Calculated properties

formula; symmetry; case; functional; remark; result; expt.
MnFeCo; I4mm; -3% uniaxial strain along [110], other dimensions held; vdW-DF-cx; doubtful; "N(E) within ~0.2 eV of E_F 1.368 states/eV per atom; average Fermi velocity 2.829 10⁵ m/s; spin polarization near the Fermi level -17.91 %; largest single-site spin moment (m_max) 1.256 μ_B; strain energy E_s 10.62 meV atom⁻¹; uniaxial stress (tension positive) -12.25 GPa"; -
manganese disulfide; #58; -; AM05; -; average volume per atom 13.4 Å³ per atom; MnS2 (Pa-3): volume 18.76 Å³/atom (diffraction)
In₂GaAl₃N₆; #8; -; PBE+D3; doubtful; harmonic average of the effective mass of holes over crystal directions 1.125 m_e; -
InGaSSe; #156; biaxially strained by +2.4% in the (0001) plane; MACE-MPA-0+D3(BJ) (machine-learned potential); -; average volume per atom 26.9 Å³ per atom; -
rocksalt germanium selenide; #225; -; PET-OMat-S (machine-learned potential); doubtful: it includes the strain energy of another functional's geometry; formation energy from the elements -0.20 eV atom⁻¹; GeSe (Pnma): formation enthalpy -50.3 kJ/mol (298.15 K, fluorine combustion calorimetry)
WAg; Pm-3m; -; DFT-PBE; -; average volume per atom 16.6 Å³ per atom; -
RuGe2; Fm-3m; -; r2SCAN+rVV10; -; "N(E) within ~0.2 eV of E_F 0.781 states/eV per atom; average Fermi velocity 4.754 10⁵ m/s"; -
rocksalt titanium nitride; #225; biaxially strained by -1.5% in the (001) plane; MEAM (force field); -; "strain energy E_s 9.812 meV atom⁻¹; mean in-plane stress σ_∥ (positive = tensile) -11.29 GPa"; -
Y₂ScInN₄; #160; -; DFT-PBEsol; -; calculated lowest direct band-gap energy E_dir 1.424 eV; -
SrPbNb₂O₆; #123; biaxially strained by +2% in the (001) plane; optB88-vdW; -; "N(E) within ~0.2 eV of E_F 0.333 states/eV per atom; strain energy E_s 11.70 meV atom⁻¹; mean in-plane stress σ_∥ (positive = tensile) 6.665 GPa"; -
SnCSi₁₄; #111; -; PET-OMat-S (machine-learned potential); -; "C44 69.51 GPa; isotropic Poisson ratio (VRH) 0.238; empirically estimated Vickers hardness 8.574 GPa; longitudinal acoustic velocity (polycrystalline average) 7.710 km/s; S-wave velocity of the polycrystalline material 4.522 km/s; θ_D from elastic constants 553.7 K"; -
tetrataenite (FeNi); -; -; DFT-PBE; -; net magnetic moment μ 1.62 Bohr magnetons per atom; Fe0.5Ni0.5 (alloy, Fm-3m): saturation moment per atom 1.69 μB (experimental value quoted from Swartzendruber et al.)
CdSiP2; I-42d; -; DFT-PBEsol; -; effective mass of electrons 0.34 m_e; -
HfSn₃Se₈; #115; -; DFT-PBE; doubtful: the average over energy may be far from the value at the Fermi level itself, and can even change the other way; N(E) within ~0.4 eV of E_F 0.255 states/eV per atom; -
Ta₂O₄S; #12; -; SevenNet-0 (machine-learned potential); -; formation energy from the elements -2.33 eV atom⁻¹; -
TiTa₂NbC₄; #12; +1% strain applied along the [100] axis; DFT-PBEsol; -; "N(E) within ~0.2 eV of E_F 0.321 states/eV per atom; strain energy E_s 1.532 meV atom⁻¹; uniaxial stress (tension positive) 4.789 GPa"; -